| Crystal | Symmetry | System | observed | Theory | Volume per atom [Å3/atom] |
|---|---|---|---|---|---|
| defect chalcopyrite Al<sub>2</sub>CdSe<sub>4</sub> | I-4 | - | volume = 25.20 Å³/atom (diffraction) | PBEsol+D3 | 25 |
| NaCl-type InTe | - | at 4 GPa | InTe (Fm-3m) at ambient pressure: volume = 29.22 Å³/atom (diffraction) | GGA-PBE | 29 |
| rock-salt CaSe | Fm-3m | - | - | GGA-PBEsol | 25 |
| Nowotny–Juza ZnLiAs | - | - | - | PET-OMAD-S (machine-learned potential) | 17 |
| B2 AgMg | - | at 5 GPa | AgMg (Pm-3m) at ambient pressure: volume = 17.64 Å³/atom (diffraction) | PET-MAD-S 1.6 (machine-learned potential) | 17 |
| CsCl-type CsBr | - | - | - | PET-OMAD-S (machine-learned potential) | 38 |
| Mo<sub>2</sub>LaB<sub>2</sub> | I4/mmm | - | - | PET-OMat-S (machine-learned potential) | 16 |
| B1 KF | - | at 15 GPa | KF (Fm-3m) at ambient pressure: volume = 19.11 Å³/atom (diffraction) | GGA-PBEsol | 15 |